## IrNiO4, (001) film, about 10 Å thick (on the ordered crystal's own axes), with N for the outermost O
DFT (PBEsol) results
work function: 5.9 eV

## (100) LaRhSb2 surface (P4/nmm), 13.1 Å film
r²SCAN+D3(BJ) results
work function: 3.7 eV

## Au4Cu5Zn, (100) film, about 13 Å thick (on the ordered crystal's own axes), with Ag for the outermost Au
DFT (r2SCAN) results
work function: 4.3 eV

## (100) Ti2Al3 surface (I4/mmm), 4.2 Å film
DFT (PBEsol) results
work function: 3.8 eV

## AlAsO4 (Cmmm), (100) surface, 12.0 Å film
vdW-DF-cx results
work function: 7.8 eV

## (10-11) Ba4Zn2In surface (R-3m), 14.6 Å film
vdW-DF results
work function: 0.7 eV

## (10-10) WCr2 surface (P6_3/mmc), 12.4 Å film
HISS results
work function: 4.6 eV

## Zr2AuAg (P4/mmm), (110) surface, 4.3 Å film
HSEsol+SOC results
work function: 3.7 eV

## (101) PdAgSn4 surface (P4/mmm), 15.1 Å film
HISS results
work function: 4.3 eV

## (10-10) Hf2N surface (P-3m1), 16.7 Å film
rev-vdW-DF2 results
work function: 3.7 eV

## (100) Ti3Ta surface (Imm2), 4.2 Å film
SOGGA results
work function: 3.5 eV

## (110) Ti4FeRh surface (P4/mmm), 4.2 Å film
r²SCAN+rVV10 results
work function: 4.2 eV

## (100) Sb4SeTe5 surface (Imm2), 8.7 Å film
WC results
work function: 4.2 eV

## Mg5In2Sn2, (001) film, about 12 Å thick (on the ordered crystal's own axes), with Al for the outermost In
DFT (r2SCAN) results
work function: 3.8 eV

## MgTi2Ir2, (101) film, about 11 Å thick (on the ordered crystal's own axes), with Ru for the outermost Ir
optB88-vdW results
work function: 3.9 eV

## Ca2ScPd3, (101) film, about 10 Å thick (on the ordered crystal's own axes), with La for the outermost Ca
DFT (r2SCAN) results
work function: 3.0 eV

## TaIr5 (Cmmm), (010) surface, 17.4 Å film
vdW-DF-cx results
work function: 5.2 eV

## (11-20) Ta7Mo surface (R-3m), 9.2 Å film
hybrid DFT (HSE06) results
work function: 4.9 eV

## ScHf2Zn9, (100) film, about 8 Å thick (on the ordered crystal's own axes), with Ga for the outermost Zn
hybrid DFT (HSE06) results
work function: 4.1 eV

## TiCoSi4 (R-3m), (11-20) surface, 7.2 Å film
optB86b-vdW results
work function: 4.7 eV

## (11-20) Pt2NiAgAl6 surface (P3m1), 8.4 Å film
DFT (r2SCAN) results
work function: 4.8 eV

## Ta4In (C2/m), (100) surface, 13.5 Å film
DFT (r2SCAN) results
work function: 4.3 eV

## HfTi2Se, (110) film, about 10 Å thick (on the ordered crystal's own axes), with Mn for the outermost Ti
hybrid DFT (HSE06) results
remark: doubtful: this k-mesh is coarse for a metal
work function: 4.0 eV

## (100) Hf2MoZn2 surface (Cmmm), 7.3 Å film
rev-vdW-DF2 results
work function: 4.0 eV

## TiTe2 (P6_3mc), sheet, 1 layer
HSE12s+SOC results
remark: doubtful
work function: 4.7 eV
experiment: TiTe2 (1T-CdI2 type, P-3m1): work function = 5.5 eV ((001) face, very-low-energy electron diffraction)

## (010) YScMn2CSi2 surface (Cm), 5.5 Å film
DFT (PBEsol) results
work function: 3.9 eV

## (11-20) MgZr3Rh4 surface (R-3m), 9.1 Å film
DFT (PBEsol) results
work function: 4.1 eV

## (110) MgAg2TeSe4 surface (Imma), 13.9 Å film
DFT (PBEsol) results
work function: 4.9 eV

## (110) HfCoNiGa surface (F-43m), 8.5 Å film
DFT (PBEsol) results
work function: 4.2 eV

## (10-10) Ti3Cu4Si2 surface (P-62m), 15.7 Å film
DFT (PBEsol) results
work function: 3.7 eV

## (0001) Pt3Te8 surface (R-3), 7.2 Å film
DFT (r2SCAN) results
work function: 4.8 eV

## (100) Ni7Ge2Si surface (I4/mmm), 3.6 Å film
DFT (r2SCAN) results
work function: 4.7 eV